DFT results

1T-TaS2 (space group P-3m1), +1% uniaxial strain along [1-100]
functional: r2SCAN+rVV10
remark: without LO-TO splitting
ω_max(Γ): 379 cm⁻¹
experiment: unstrained TaS2 (2H, P63/mmc): highest zone-centre phonon = 404 cm⁻¹ (single crystal, 300 K, Raman spectroscopy)

Na2HCl (space group R-3m), biaxially strained by -2.4% in the (0001) plane, cell otherwise fixed
functional: DFT-PBEsol
remark: without LO-TO splitting
ω_max(Γ): 695 cm⁻¹

ordered Hf0.5Ti0.5S2 (space group P21/m)
functional: PBEsol+U+D3(BJ)-ATM
remark: without LO-TO splitting
ω_max(Γ): 364 cm⁻¹

ordered Sc0.5Al0.5N (space group R-3m), -1% equibiaxial strain in (11-20)
functional: DFT-PBE
remark: without LO-TO splitting
ω_max(Γ): 681 cm⁻¹

Mg3Cd3Sb4 (space group P-42m)
functional: PET-OMat-S (machine-learned potential)
remark: without LO-TO splitting
ω_max(Γ): 230 cm⁻¹

Hf3NbO8 (space group I-42m)
functional: MACE-MPA-0 (machine-learned potential)
remark: without LO-TO splitting
ω_max(Γ): 657 cm⁻¹

BiScSTe2 (space group R3m)
functional: DFT (LDA)
remark: without LO-TO splitting
ω_max(Γ): 246 cm⁻¹

Ga4TeSe2S (space group P3m1)
functional: PET-MAD-S 1.6+D3(BJ) (machine-learned potential)
remark: without LO-TO splitting
ω_max(Γ): 325 cm⁻¹